PBEsol run on PtZn (P6_3/mmc) finished: average volume per atom = 16.5 Å^3/atom; vs experiment: PtZn (P4/mmm): volume 14.40 Å³/atom (diffraction)
PBEsol run on MgCd2O3 (P-3m1), -1% biaxial strain in the (0001) plane finished: average volume per atom = 11.7 Å^3/atom
PBEsol run on Re6PbGeC2 (P4/mmm) finished: average volume per atom = 13.9 Å^3/atom
MACE-MPA-0 (machine-learned potential) run on NiHgSn4 (P4/mmm), at 6 GPa finished: average volume per atom = 23.2 Å^3/atom
PBEsol run on β-Sn (I4_1/amd), (001) biaxial strain, ε = -1.5% finished: average volume per atom = 26.1 Å^3/atom; vs experiment: unstrained Sn (I41/amd): volume 27.05 Å³/atom (diffraction)
r2SCAN run on Ag2CoAl (P3m1), P = 2.5 GPa finished: average volume per atom = 14.7 Å^3/atom
r2SCAN run on MgGeN2 (R3m) finished: average volume per atom = 11.9 Å^3/atom
PET-MAD-S 1.6 (machine-learned potential) run on Cu2InAlSe4 (P-3m1), uniaxially strained by +2.25% along [11-20] finished: average volume per atom = 24.3 Å^3/atom
Vashishta (force field) run on 51R-SiC finished: average volume per atom = 10.3 Å^3/atom; vs experiment: volume 10.34 Å³/atom (51-layer polytype, diffraction)
PBE+D3(BJ) run on BaZnF4 (R-3m) finished: average volume per atom = 15.4 Å^3/atom; vs experiment: BaZnF4 (Cmc21): volume 14.93 Å³/atom (290 K, diffraction)
r2SCAN run on La2Si2O7 (P2_1/m) finished: average volume per atom = 14.8 Å^3/atom; vs experiment: La2Si2O7 (P-1): volume 13.17 Å³/atom (diffraction)
MACE-MPA-0 (machine-learned potential) run on SnCdZn2O4 (Pm) finished: average volume per atom = 14.4 Å^3/atom